Simulation summary

Crystal; Symmetry; System; Theory; Remark; Result; experiment
Sn3Ge4Se4Te3; R3m; -; rev-vdW-DF2; doubtful: the gap is so narrow that the bands may be inverted; directionally averaged hole effective mass (harmonic mean) 0.113 m₀; -
β-potassium carbonate; -; -; DFT (PBE); doubtful; directionally averaged hole effective mass (harmonic mean) 4.407 m₀; -
Mg3Zn5Te8; Pm; -; DFT (PBEsol); -; atomic volume 29.9 A^3/atom; -
HfNiGe; F-43m; -; DFT (PBE); without LO-TO splitting; highest-frequency Γ mode without LO–TO splitting 237 cm⁻¹; -
ZrTiSn2S8; P2/m; -; MACE-MPA-0 (machine-learned potential); doubtful: it includes the strain energy of another functional's geometry; ΔHf -0.82 eV atom⁻¹; -
Mg4Bi2BrCl; P2/m; -; DFT (PBE); "doubtful: the cells may differ in a second way, such as a distortion that only some of them made, so their differences needn't come from the stated change; without LO-TO splitting"; highest-frequency Γ mode without LO–TO splitting 328 cm⁻¹; -
ScInN2; R-3m; -1.6% biaxial strain in the (0001) plane; PET-OMat-S+D3(BJ) (machine-learned potential); -; "energy relative to the unstrained structure 8.079 meV per atom; mean biaxial stress (tension positive) -6.968 GPa"; -
zinc-blende BP; F-43m; +1.6% biaxial strain in the (001) plane; GW (G0W0 from PBE); -; calculated minimum direct band gap 4.008 eV; BP (F-43m): smallest direct gap 4.25 eV (film, photo- and electroreflectance)
YPtGa3; I-4m2; -; WC; -; electronic density of states near the Fermi level (within about 0.2 eV) 0.428 states/eV per atom; -
delta-molybdenum mononitride; P63mc; -1.2% biaxial strain in the (0001) plane; DFT (PBE); -; relative change in the (0001) interplanar spacing 0.710 %; -
LiCuClBr; P3m1; -; r2SCAN meta-GGA; -; calculated minimum direct band gap 1.698 eV; -
ReWS2Se2; P-6m2; +2% uniaxial strain along [1-100]; PBE+D3(BJ); -; average strain perpendicular to the loading direction -0.414 %; -
Ru2CoNi; P4/mmm; -; DFT (PBE); -; lowest optical phonon frequency at Γ (imaginary shown as negative) 162.0 cm⁻¹; -
CoNi2RhAl4; Fmm2; -; DFT-LDA; doubtful: it includes the strain energy of another functional's geometry; ΔHf -0.78 eV atom⁻¹; -
Ga3AlS6; R3; -; r2SCAN meta-GGA; -; atomic volume 17.9 A^3/atom; -
Mg2Cu; P6222; +2% uniaxial strain along [1-100]; r2SCAN meta-GGA; -; "a-axis lattice constant 5.290 angstrom; lattice constant c 13.43 angstrom; density 3.480 g cm⁻³; ⟨dNN⟩ 2.679 angstrom; shortest Cu–X distance (X in the first shell) 2.593 angstrom; distance from copper to the furthest atom in its first coordination sphere 2.742 angstrom"; -